Relaxed structures from a DFT study of GaAs (F-43m) with P on 3.12% of the As sites (6.9×10²⁰ cm⁻³); periodic array of neutral dopants, at the undoped r2SCAN lattice

They can include metastable forms, forms that only their symmetry keeps from distorting, and reference structures, such as a clean host or a free molecule. Many lattices were held, and may come from another functional.

A doped cell (31 As, 32 Ga and 1 P atoms), relaxed in r2SCAN on the undoped crystal's lattice:
64
Lattice="11.336 0 0 0 11.336 0 0 0 11.336" pbc="T T T"
Ga 5.672 0.003 0.009
Ga 11.333 0.003 0.006
Ga 2.827 2.835 0.008
Ga 8.499 2.838 0.006
Ga 5.664 5.673 0.004
Ga 11.333 5.665 0.01
Ga 2.831 8.505 0.004
Ga 8.503 8.51 0.008
As 1.404 1.419 1.432
As 7.094 1.419 1.432
As 9.918 4.241 1.432
As 4.249 4.252 1.421
As 1.414 7.087 1.422
As 7.085 7.088 1.42
As 4.25 9.922 1.421
As 9.917 9.933 1.433
Ga 2.831 0.002 2.838
Ga 5.668 2.837 2.838
Ga 2.825 5.662 2.838
Ga 8.5 5.669 2.838
Ga 5.673 8.51 2.837
Ga 11.334 8.506 2.838
Ga 8.536 0.039 2.873
Ga 11.298 2.799 2.874
As 4.25 1.419 4.254
P 9.916 1.42 4.253
As 1.404 4.24 4.255
As 7.096 4.242 4.255
As 4.25 7.086 4.252
As 9.918 7.087 4.255
As 1.404 9.933 4.254
As 7.095 9.933 4.254
Ga 11.297 0.039 5.633
Ga 8.537 2.8 5.636
Ga 5.669 0.002 5.673
Ga 2.831 2.835 5.673
Ga 5.672 5.664 5.671
Ga 11.335 5.668 5.672
Ga 2.828 8.51 5.669
Ga 8.501 8.506 5.672
As 1.403 1.417 7.077
As 7.096 1.419 7.078
As 9.918 4.24 7.078
As 4.25 4.251 7.087
As 1.416 7.087 7.086
As 7.085 7.086 7.087
As 4.25 9.92 7.088
As 9.919 9.933 7.076
Ga 2.827 0.001 8.499
Ga 8.502 0.001 8.504
Ga 0 2.835 8.505
Ga 5.674 2.836 8.499
Ga 2.833 5.67 8.505
Ga 8.501 5.662 8.499
Ga -0.001 8.509 8.498
Ga 5.668 8.503 8.506
As 4.249 1.419 9.921
As 9.916 1.42 9.923
As 1.415 4.253 9.923
As 7.083 4.254 9.923
As 4.248 7.088 9.922
As 9.918 7.087 9.92
As 1.413 9.923 9.922
As 7.084 9.922 9.923
